DFT results

LaTh3N5 (P3m1) | r2SCAN | formation energy -1.74 eV per atom
rock-salt LuTe (Fm-3m) | PBE | formation energy -1.04 eV per atom
beryllium nickel fluoride BeNiF6 (#2) | r2SCAN+rVV10 | formation energy -2.27 eV per atom
La3Mg3Ni2Au intermetallic (#189) | r2SCAN | formation energy -0.38 eV per atom
vanadium molybdenum sulfide VMo3S7 (#146) | r2SCAN | formation energy -0.95 eV per atom
ThNTe (#139), non-spin-polarized | r2SCAN+rVV10 | formation energy -1.71 eV per atom
La2Ni2Cd (Cmmm) | r2SCAN+rVV10 | formation energy -0.33 eV per atom
WMoO6 (R3) | r2SCAN+U | formation energy -2.03 eV per atom
ScSn2 intermetallic (#141) | r2SCAN | formation energy -0.47 eV per atom
Mg3Na4Sb2O10 (#2) | r2SCAN | formation energy -2.19 eV per atom
ThAu2Bi intermetallic (#225) | PBE | formation energy -0.55 eV per atom
Ba2LaYPd4 intermetallic (#25) | r2SCAN | formation energy -0.71 eV per atom
potassium sodium magnesium hydride KNaMg2H6 (#155) | r2SCAN | formation energy -0.32 eV per atom
ReMn2Os5 intermetallic (#38) | r2SCAN | formation energy 0.02 eV per atom
BaNiGa3 intermetallic (#107) | r2SCAN | formation energy -0.39 eV per atom
YSeF (yttrium fluoroselenide) (#59) | HSE06+D3 | formation energy -3.01 eV per atom
demicheleite-(Cl) (bismuth sulfochloride) | r2SCAN+rVV10 | formation energy -0.83 eV per atom; vs measured: formation enthalpy -207.5 kJ/mol (powder, 298 K, decomposition pressure measurements)
nickel hafnium fluoride NiHfF8 (#12) | r2SCAN+rVV10 | formation energy -2.72 eV per atom
Na2HfF6 (sodium hexafluorohafnate) (#2) | r2SCAN | formation energy -3.65 eV per atom
RbLiY2O4 (R-3m) | r2SCAN | formation energy -3.00 eV per atom
LaCuOS (P4/nmm) | r2SCAN | formation energy -2.25 eV per atom
CsWPt5Tl2 (P4/mmm) | r2SCAN+rVV10 | formation energy -0.25 eV per atom
magnesium platinum bismuth antimonide Mg3Pt3Bi2Sb (#156) | r2SCAN | formation energy -0.66 eV per atom
potassium copper scandium telluride KCuSc2Te4 (#63) | r2SCAN+rVV10 | formation energy -1.18 eV per atom